DFT results

| formula | symmetry | system | theory | result | lab value |
|---|---|---|---|---|---|
| MoSTe | - | two-dimensional structure | DFT (PBE) | mean nearest-neighbour (NN) spacing 2.530 Å; separation of the outermost nuclei along the surface normal 3.374 Å; cell parameter a 3.362 Å; average distance from the Mo site to its 3 nearest neighbors 2.438 Å | - |
| MoReS4 | Pmma, No. 51 | uniaxially strained by -1.5% along [010] | PBE+D3(BJ) | electronic DOS in a window of about ±0.4 eV centered on the Fermi energy 0.389 states/eV per atom; E_strain 1.993 meV per atom; uniaxial tensile stress (negative in compression) -2.574 GPa | - |
| NbW2S6 | - | two-dimensional structure | GFN1-xTB (tight binding) | electronic DOS in a window of about ±0.2 eV centered on the Fermi energy 0.633 states/eV per atom | - |
| Mg3Zn2O5 | R-3m | +2.25% shear strain between [1-100] and [11-20] | DFT (PBEsol) | E_strain 1.554 meV per atom; shear stress 2.370 GPa | - |
| WSSe | R3m, No. 160 | - | HSE06@PBE | computed band gap 1.27 eV | WSSe (R3m): optical gap 1.77 eV (film, 1 layer, 295 K, micro-photoluminescence peak) |
| HfSeTe | - | two-dimensional structure | PW91 | computed band gap 0.00 eV | - |
| ordered Cd0.5Zn0.5MnTe2 | Cm, No. 8 | +2% (001) biaxial strain | DFT (PBE) | computed band gap 0.27 eV | - |
| Ga-II | I-43d, No. 220 | -0.5% (111) biaxial strain | DFT (r2SCAN) | mean atomic volume 17.7 Å3/atom | unstrained Ga (Cmcm): volume 18.63 Å³/atom (220 K, diffraction) |